| Crystal | Space group | Functional | Volume [A^3/atom] | experimental value |
|---|---|---|---|---|
| CuS2 | C2/m | r2SCAN+rVV10 | 16.4 | CuS2 (P21): volume 15.46 Å³/atom (293 K, diffraction) |